Calculated properties

Cd5Hg3Se6Te2 (space group P1), arsenic atom occupying a tellurium lattice site (As_Te) (next to 2 Cd and 2 Hg), substituted fraction x = 1/4 by rVV10 (remark: doubtful: it includes the strain energy of another functional's geometry) => ΔE_sub 1.1 eV
NaSc7C6 (space group P1), middle dopant–dopant configuration by PBEsol (remark: doubtful) => pair binding energy (negative = bound) 0.234 eV
ScMnRh2 (space group P4/mmm) by r2SCAN => density of states N(E) averaged over approximately EF ± 0.4 eV 0.454 states/eV per atom, electron spin polarization in an energy window around EF 29.21 %, highest spin magnetic moment among all atomic sites 4.035 μB
Ti6Ge2Si (space group P31m), neutral titanium-on-germanium antisite (Ti_Ge), cell size N_atoms = 54 by r2SCAN => mean outward relaxation of the nearest neighbours around the defect 0.049 Å, largest displacement of a host atom 0.120 Å
Pd4Au5 (space group I4/mmm) by EAM (force field) => lowest q = 0 optical phonon frequency ν_opt (minus sign if imaginary) 77.38 cm-1
Zr3S4Se2 (space group P-3m1), phosphorus atom occupying a selenium lattice site (P_Se), substituted fraction x = 1/14 by r²SCAN+D3(BJ) => ΔE_sub 2.5 eV
Ti2Al (space group P63/mmc), (10-10) surface, 3.9 Å film by HSE06 => theoretical bandgap 0.0 eV
CsRbCd2P2 (space group P-3m1), antimony atom occupying a phosphorus lattice site (Sb_P), substituted fraction x = 1/8 by MS1 (remark: doubtful: it includes the strain energy of another functional's geometry) => ΔE_sub 0.0 eV
TaPtCuZn (space group F-43m), (110)-oriented surface, 4.3 Å thick film by HSE06 => vacuum work function 4.5 eV
Cu2Sb2Se5, neutral Se vacancy (next to 2 Cu) in a sheet, 36-atom cell by vdW-DF => density of states N(E) averaged over approximately EF ± 0.4 eV 0.491 states/eV per atom
La5Tl3 (space group C2/c), neutral thallium interstitial (Tl_i), 32-atom simulation cell, Tl-rich chemical potentials by LDA (remark: doubtful: it includes the strain energy of another functional's geometry) => energy of formation 0.7 eV
Ag3Cu (space group P4/mmm), (110)-oriented surface, 8.0 Å thick film by r²SCAN+SOC => theoretical bandgap 0.0 eV
Cu2ZnSiS4 (space group Pc) by N12 => theoretical largest energy gap near the Fermi level 2.063 eV, theoretical energy gap between occupied and unoccupied states 2.063 eV; vs expt.: Cu2ZnSiS4 (orthorhombic, wurtzite-derived, Pmn21): band gap = 3.04 eV
NpAsS (space group P4/nmm), (100) surface, 9.5 Å film by SOGGA => vacuum work function 3.8 eV
MgY3Ir2RhZn2 (space group Amm2), (010)-oriented surface, 18.5 Å thick film by r2SCAN => vacuum work function 2.9 eV
SnHgS2 (space group P-3m1), lead atom occupying a tin lattice site (Pb_Sn), substituted fraction x = 1/9 by PBEsol => ΔE_sub 1.2 eV
Mg4Zn4S7Se (space group Pm), neutral zinc-site vacancy (V_Zn) (site 4 of 4), cell size N_atoms = 32 by r²SCAN+D4 => theoretical largest energy gap near the Fermi level 2.239 eV, theoretical energy gap between occupied and unoccupied states 0.185 eV
Na4TcO5 (space group I4), Mn substituting for Na, 1 in 12 by HSE06 => net spin magnetic moment per cell 1 μB, highest spin magnetic moment among all atomic sites 3.443 μB
Zr2Co2Al (space group Immm), (010)-oriented surface, 7.8 Å thick film by HSE06 => density of states N(E) averaged over approximately EF ± 0.2 eV 0.470 states/eV per atom
LiLuSTe (space group P3m1), (11-20)-oriented surface, 10.2 Å thick film by LDA => EA 3.5 eV
Au6In5Bi (space group R32) by PBEsol => density of states N(E) averaged over approximately EF ± 0.4 eV 0.367 states/eV per atom, frequency of the highest optical mode at Γ in the computed cell 162.1 cm-1
Sc3ZnO (space group Pm-3m), neutral Sc vacancy, 40-atom cell, from the pure elements by MACE-MPA-0 (machine-learned potential) => energy of formation 1.0 eV
Heusler NbCo2Al (space group Fm-3m) by PBEsol+DMFT => long-time d-shell moment in the paramagnet (maximum over sites) 0.547 μB, largest equal-time local magnetic moment of any d shell 1.707 μB, mass enhancement factor 2.016
TiCrC2 (space group P63/mmc) by LDA => density of states N(E) averaged over approximately EF ± 0.4 eV 0.247 states/eV per atom
Li3Tl (space group Fm-3m), neutral Li vacancy (next to 4 Li and 4 Tl), 32-atom cell, Li-rich by SevenNet-0 (machine-learned potential) => energy of formation 0.7 eV
ordered In0.75Ga0.25P (space group P-4m2), germanium atom occupying a gallium lattice site (Ge_Ga), substituted fraction x = 1/4 by r2SCAN => lattice parameter a 4.113 Å, unit-cell parameter c 11.57 Å, ⟨dNN⟩ (dopant site, 4-fold coordination) 2.440 Å, lattice volume change on a per-atom basis 0.663 %
Ba2CaAl2P4 (space group C2/m) by PBEsol+D3 => electron effective mass m* 0.30 m0
InBi3Te4 (space group I4/mmm), (100) surface, 6.4 Å film by r²SCAN+D4 (remark: doubtful) => density of states N(E) averaged over approximately EF ± 0.2 eV 0.709 states/eV per atom
Ir4CoAl5 (space group P4/mmm), (110) surface, 6.3 Å film by PBEsol (remark: doubtful) => highest spin magnetic moment among all atomic sites 0.000 μB, electron spin polarization in an energy window around EF -7.82 %
wolframite-type MgMoO4 (space group P2/c), Ge substituting for O (next to 1 Mg and 2 Mo), 1 in 16 by HSE12 => theoretical largest energy gap near the Fermi level 2.168 eV, theoretical energy gap between occupied and unoccupied states 2.168 eV, net spin magnetic moment per cell 2 μB, highest spin magnetic moment among all atomic sites 0.893 μB; vs expt.: undoped MgMoO4 (C2/m): band gap = 4.97 eV (single crystal, optical absorption edge)
In6N3PAs2 (space group Cm), neutral phosphorus-on-nitrogen antisite (P_N) (site 1 of 3), 36-atom cell, chemical potentials of the pure elements by PET-MAD-S 1.6 (machine-learned potential) => energy of formation -0.8 eV
Cs2RbI3Br6 (space group C2/m) by HSE06 => volume 42 Å³/atom